Computed values

formula  symmetry  measured  theory  volume [A^3/atom]
I-copper tungsten selenide  -  -  rev-vdW-DF2  24
Sc3FeC4  Immm  volume 11.16 Å³/atom (293 K, diffraction)  r2SCAN meta-GGA  11
GeSiO4  P-421m  -  HSE06 hybrid DFT  8
Pt5AgP  P4/mmm  -  r2SCAN+rVV10  15
Li2ThSb2  P-3m1  -  r2SCAN+rVV10  27
Pd2GaAl2  P-3m1  -  GGA-PBEsol  16
PdSi3As4  I-42m  -  r2SCAN meta-GGA  21
Li2CuTaO4  C2/c  -  r2SCAN meta-GGA  11
LiLaSn2  Cmcm  -  r2SCAN meta-GGA  25
cesium iodate (CsIO3)  R3m  volume 20.37 Å³/atom (296 K, diffraction)  r2SCAN meta-GGA  21
TlThTe  P4/nmm  -  GGA-PBEsol  29
Ba7Ir12B12  R-3m  volume 18.03 Å³/atom (diffraction)  r2SCAN meta-GGA  18